Computed values

[HSE06] HgS₂O₇ [P2₁, monoclinic]: calculated least direct gap = 4.67 eV
[r²SCAN+rVV10] NaAs₂F₇ [Pmmn, orthorhombic]: energy of formation = -2.4 eV per atom
[r2SCAN] Ta₂SrO₆ [P-31m, trigonal]: shear modulus = 47 GPa, Young's modulus = 122 GPa
[r²SCAN+rVV10] CaNa₂Sb₂ [P4₂/mnm, tetragonal]: density = 3.72 g/cm³, energy above competing phases = 70 meV/atom, cohesive energy = 2.70 eV/atom
[r²SCAN+U] Tc₂MnBa₃O₉ [R3m, rhombohedral]: largest atomic moment = 2.65 μB, magnetisation = 0.17 T, lead of parallel spins over the best other order = -97.9 meV per magnetic atom
[r²SCAN+rVV10] In₂Zn₂S₅ [R3m, rhombohedral]: density = 4.42 g/cm³, energy above competing phases = 80 meV/atom, cohesive energy = 3.46 eV/atom
[PBE] GdLi₃Sb₂ [P-3m1, trigonal]: largest atomic moment = 6.93 μB, magnetisation = 0.00 T, lead of parallel spins over the best other order = -6 meV per magnetic atom
[PBE] LuIr2Ge [I41/amd]: energy of formation = -0.7 eV per atom
[r²SCAN+rVV10] ordered Rb₀.₅K₀.₅Te [P-62m, hexagonal]: density = 3.55 g/cm³, energy above competing phases = 28 meV/atom, cohesive energy = 2.69 eV/atom
[r2SCAN] Al₄ThCa [P6/mmm, hexagonal]: energy of formation = -0.4 eV per atom
[HSEsol] SrNaAs [P-62m, hexagonal]: volume = 26 Å³ per atom [lab value: volume 27.04 Å³/atom (diffraction)]
[r²SCAN+D4] BiF₃ [R-3, rhombohedral]: energy of formation = -2.5 eV per atom [lab value: BiF3 (phase not stated): formation enthalpy -910.8 kJ/mol (298 K)]
[HSE06] double perovskite IrCuSr₂O₆: band gap by HSE06 = 1.86 eV
[r2SCAN] BiI3 [P-31m]: electronic permittivity by r2SCAN = 6.09 [lab value: BiI3 (R-3): electronic permittivity 6.4 (along c)]
[r2SCAN] TlMn₂AsTe [Cmcm, orthorhombic]: calculated band gap = 0.9 eV
[r²SCAN+rVV10] CsNaWS4 [I-4]: volume = 31 Å³ per atom